{"compound": "C49 zirconium disilicide", "method": "PET-MAD-S 1.6 (machine-learned potential)", "volume [Å³ per atom]": 16.7, "observed": "volume = 16.79 Å³/atom (diffraction)"}
{"compound": "UAsTe", "space_group": "#129", "system": "under biaxial strain of +4.5% in the (001) plane", "method": "MACE-MPA-0 (machine-learned potential)", "volume [Å³ per atom]": 26.0, "observed": "unstrained UAsTe (P4/nmm): volume = 25.36 Å³/atom (diffraction)"}
{"compound": "Mg3CrO6", "space_group": "#146", "method": "MACE-MPA-0 (machine-learned potential)", "volume [Å³ per atom]": 10.4}
{"compound": "α-oxygen (O)", "system": "uniaxially strained by +2% along [010]", "method": "BEEF-vdW", "volume [Å³ per atom]": 18.6}
{"compound": "RuIrCo", "space_group": "P3m1", "method": "PET-OMat-S (machine-learned potential)", "volume [Å³ per atom]": 13.2}
{"compound": "Sc5Ag4Zn", "space_group": "#123", "system": "uniaxially strained by -3% along [110]", "method": "PET-OMAD-S (machine-learned potential)", "volume [Å³ per atom]": 18.9}
{"compound": "MgCu2SiS4", "space_group": "Pmn21", "system": "+0.75% biaxial strain in the (100) plane", "method": "r²SCAN", "volume [Å³ per atom]": 18.7, "observed": "unstrained MgCu2SiS4 (Pmn21): volume = 18.83 Å³/atom (293 K, diffraction)"}
{"compound": "MgZn6Se5Te2", "space_group": "R3m", "system": "+0.8% biaxial strain in the (0001) plane", "method": "r²SCAN", "volume [Å³ per atom]": 25.2}
{"compound": "SnSTe", "space_group": "#39", "method": "r²SCAN+rVV10", "volume [Å³ per atom]": 27.9}
{"compound": "Fe5Pt4Ni", "space_group": "#123", "system": "uniaxially strained by +0.75% along [001]", "method": "PET-OMat-S (machine-learned potential)", "volume [Å³ per atom]": 12.9}
{"compound": "Mg2Cu4SiGeS6Se2", "space_group": "#8", "system": "external pressure of 15 GPa", "method": "r²SCAN", "volume [Å³ per atom]": 16.7}
{"compound": "MgPb4Se4Te", "space_group": "#107", "method": "PET-OMat-S (machine-learned potential)", "volume [Å³ per atom]": 29.9}
{"compound": "LiAg3HfTe4", "space_group": "P-43m", "method": "HSE", "volume [Å³ per atom]": 30.8}
{"compound": "TiMn2Fe5", "space_group": "#139", "system": "under biaxial strain of -3% in the (001) plane", "method": "SevenNet-l3i5 (machine-learned potential)", "volume [Å³ per atom]": 11.1}
{"compound": "KGaTe2", "space_group": "#66", "method": "PET-MAD-S 1.6 (machine-learned potential)", "volume [Å³ per atom]": 36.3}
{"compound": "TaPtSi", "space_group": "#62", "system": "under biaxial strain of -0.75% in the (001) plane", "method": "HSE12", "volume [Å³ per atom]": 14.9}
{"compound": "PdAg2Cu3Sn6", "space_group": "#156", "system": "uniaxially strained by -1% along [0001]", "method": "r²SCAN", "volume [Å³ per atom]": 20.2}
{"compound": "C11H13ClN2O", "space_group": "#2", "system": "uniaxially strained by +1% along [100]", "method": "r²SCAN+D4", "volume [Å³ per atom]": 9.5, "observed": "unstrained C11H13ClN2O (P-1): volume = 9.93 Å³/atom (296 K, diffraction)"}
{"compound": "Na2Ba2UO2S4", "space_group": "#2", "method": "r²SCAN", "volume [Å³ per atom]": 23.4, "observed": "volume = 22.92 Å³/atom (100 K, diffraction)"}
{"compound": "Pt8Cd", "space_group": "#139", "method": "r²SCAN", "volume [Å³ per atom]": 15.7}
{"compound": "Cr6Ni3Pt", "space_group": "#38", "system": "external pressure of 8 GPa", "method": "SevenNet-l3i5 (machine-learned potential)", "volume [Å³ per atom]": 11.3}
{"compound": "C3H20Cl2N2O5Pt", "space_group": "P-1", "system": "at 1 GPa", "method": "r²SCAN+rVV10", "remark": "doubtful: the cell isn't fully relaxed", "volume [Å³ per atom]": 8.3, "observed": "C3H20Cl2N2O5Pt (P-1) at ambient pressure: volume = 9.32 Å³/atom (150 K, diffraction)"}
{"compound": "HfZr2SSe5", "space_group": "#156", "method": "rev-vdW-DF2", "volume [Å³ per atom]": 24.6}
{"compound": "Hf2Ti2PdCu", "space_group": "#65", "method": "CHGNet 0.3.0 (machine-learned potential)", "remark": "doubtful: it relaxed to a cell whose proportions differ from the given one's by over 8%", "volume [Å³ per atom]": 17.6}